Within DFT-LDA, a RhCo(11-20) slab [No. 187] (film thickness 9.2 Å) (remark: doubtful: it includes the strain energy of another functional's geometry) is found to have a specific surface energy of 2.94 J m-2. The (10-10) surface of wurtzite MgTe [P63mc] (16.0 Å film) was studied in MACE-MPA-0 (machine-learned potential), where its specific surface energy equals 0.29 J m-2. Within HSE06@PBE, a free-standing 2D crystal of Sb2Se3 (antimony selenide) [No. 62] (3L) is found to have an E_vac − E_VBM of 5.26 eV. As measured, Sb2Se3 (orthorhombic, Pbnm setting, Pnma) has an ionisation energy of 5.13 eV ((100) face, XPS valence band edge and secondary electron cut-off). The (010) surface of HfNbAl6 [C2/m] (7.8 Å film) was studied in GGA-PBE, where its specific surface energy equals 1.87 J m-2. Within GGA-PBE, a (001) surface slab of Li2AgSn2 (thickness: approx. 10 Å, indexing: ordered cell, substitution: Cd for outermost Li) (remark: doubtful) is found to have a near-Fermi-level density of states (DOS, window half-width ≈ 0.2 eV) of 0.532 states/eV per atom. Within HSE06@PBE, the (10-10) surface of wurtzite ZnS [P63mc] (9.8 Å film) is found to have a calculated energy band gap of 3.51 eV. In the lab, bulk ZnS (2H, P63mc) shows a band gap of 3.91 eV (2 K, gap at Gamma). Within DFT-LDA, a (001) surface slab of RuCoSi2 (thickness of about 9 Å, with substitution of the outermost Ru by Pd) is found to have a near-Fermi-level density of states (DOS, window half-width ≈ 0.2 eV) of 0.637 states/eV per atom. Within PET-OMat-S (machine-learned potential), Hf2ZrTiWN5 [Imm2] is found to have a formation enthalpy of -1.42 eV atom⁻¹. Within PBE+D2, a neutral N vacancy (V_N) (next to 6 Al) in ordered Sc0.25Al0.75N [No. 221] (32-atom supercell, referenced to the pure elements) (remark: doubtful: it includes the strain energy of another functional's geometry) is found to have an energy of formation of 5.73 eV. Within PBE+D3, an Al3PAs2(11-20) slab [No. 156] (film thickness 4.0 Å) (remark: doubtful: it includes the strain energy of another functional's geometry) is found to have a specific surface energy of 0.76 J m-2. Zn3CdTeSe3 [No. 160] was studied in r2SCAN meta-GGA, where its mean atomic volume equals 25.6 A^3/atom. Within PBE+D3, a free-standing 2D crystal of Sb2S3 (antimony trisulfide) [No. 12] (1L) is found to have an electron affinity of 4.60 eV. Within GGA-PBEsol, a Na2AgIn3S6(010) slab [No. 12] (film thickness 17.0 Å) is found to have an electron affinity of 3.80 eV. Within GGA-PBEsol, a (111) surface slab of LaAc3 (thickness of about 9 Å, with substitution of the outermost Ac by Sc) is found to have a mean NN distance of 3.378 Å, a separation of the outermost nuclei along the surface normal of 5.730 Å and a dNN between a substituted site and the rest of the film of 3.237 Å. an IrRh2Sn(100) slab [No. 139] (film thickness 5.9 Å) was studied in GGA-PBEsol, where its E_vac − EF equals 4.92 eV. Within HSE06@PBE, a free-standing 2D crystal of HfSSe [No. 156] (2L) is found to have a calculated minimum direct energy gap of 2.539 eV. The (001) surface plane of CdO (cadmium oxide) [No. 225] (film thickness 7.0 Å) was studied in revPBE+D3(BJ), where its near-Fermi-level density of states (DOS, window half-width ≈ 0.2 eV) equals 0.051 states/eV per atom. The (001) surface of C49 HfSi2 [Cmcm] (9.1 Å film) was studied in GGA-PBEsol, where its near-Fermi-level density of states (DOS, window half-width ≈ 0.2 eV) equals 0.292 states/eV per atom. Within GGA-PBEsol, Ge2SnSi3N8 [No. 5] (remark: doubtful) is found to have a directional harmonic mean hole mass ⟨1/mh*⟩⁻¹ of 1.276 m₀. Within r²SCAN+D4, a Cu4Zn(110) slab [No. 87] (film thickness 4.1 Å) is found to have an E_vac − EF of 4.19 eV. Within GGA-PBE, a (100) surface slab of ordered PtGe0.5Si0.5 (approximately 8 Å in thickness, {110}-oriented in the parent tetragonal frame, titanium in place of the outermost germanium) is found to have an E_vac − EF of 4.57 eV. half-Heusler YAuSn [No. 216] was studied in GGA-PBEsol (remark: doubtful: the gap is so narrow that the bands may be crossed or inverted), where its calculated minimum direct energy gap equals 1.111 eV. Within HSE06+D4, ordered Al0.5Ga0.5As [No. 156] is found to have a calculated energy band gap of 1.61 eV. Na2Li2SeS3 [No. 156] was studied in PET-OMat-S (machine-learned potential) (remark: doubtful: the cell and its end members may not have kept one structure), where its mixing energy relative to NaLiS2 and NaLiSe2 in the P3m1 structure equals -1.662 meV per atom. Within GGA-PBE, the (100) surface plane of stishovite (silica) (film thickness 12.7 Å) is found to have an E_vac − E_VBM of 8.55 eV. Measurements on SiO2 (amorphous) find an ionisation energy of 9.4 eV. Mo3Se5Te [Cm] was studied in HSE06@PBE, where its calculated minimum direct energy gap equals 1.843 eV. Within DFT-LDA, an In4AlP3As2(11-20) slab [No. 160] (film thickness 6.2 Å) is found to have a specific surface energy of 0.77 J m-2. A neutral Cl vacancy (V_Cl) (next to 2 Br, 4 Cl, 4 Cs and 4 Rb) in Cs3Rb3Cl3IBr2 [No. 35] (36-atom supercell, referenced to the pure elements) was studied in PET-OMat-S+D3(BJ) (machine-learned potential), where its energy of formation equals 4.39 eV. Within r2SCAN meta-GGA, a (100) film of TiIrO4 (about 10 Å thick ({110} on the underlying tetragonal axes), with Se for the outermost O) is found to have an E_vac − EF of 6.06 eV. R8 silicon [No. 148] was studied in PBE0, where its calculated HOMO-LUMO energy gap ΔEHL equals 0.000 eV. A Zn dopant on a Cu site (Zn_Cu) in Cu2In2SeS3 [No. 5] (1 in every 8 substituted) was studied in GGA-PBEsol, where its cell parameter a equals 12.51 Å, its lattice constant b equals 5.586 Å, its c-axis lattice parameter equals 5.585 Å, its mean dopant-site bond length (CN = 4) equals 2.374 Å and its ΔV_atom/V_atom equals 1.647 %. A free-standing 2D crystal of WMoSe2Te2 [No. 31] (1L) was studied in r²SCAN+D3(BJ), where its mean NN distance equals 2.614 Å, its separation of the outermost nuclei along the surface normal equals 3.921 Å, its cell parameter a equals 3.386 Å and its lattice constant b equals 6.122 Å.